Compound, Space group, System, Functional, Volume [Å³/atom], observed
hexagonal SrZn₅, "P6/mmm, hexagonal", -, MACE-MPA-0 (machine-learned potential), 19, SrZn5 (Pnma): volume = 19.59 Å³/atom (diffraction)
hexagonal Ca₃Ag₃SbPAs, "P6̄, hexagonal", (0001) plane strained biaxially by -0.5%, SevenNet-0 (machine-learned potential), 22, -
AlB2P3, P3m1, +0.5% uniaxial strain along [0001], PET-OMAD-S (machine-learned potential), 14, -
ice XI (dihydrogen monoxide), -, -, MACE-MPA-0+D3(BJ) (machine-learned potential), 10, volume = 10.72 Å³/atom (diffraction)
GaAlN2, R3m, +2% biaxial strain in the (0001) plane, GGA-PBE, 12, -
Ag2In, Pmm2, +2.4% biaxial strain in the (100) plane, PBE+D3, 20, -
spinel CdIn2O4, Fd-3m, +1.6% biaxial strain in the (001) plane, GGA-PBE, 15, unstrained CdIn2O4 (Fd-3m): volume = 13.75 Å³/atom (diffraction)
PtNiCo2, P4mm, -, GGA-PBE, 12, -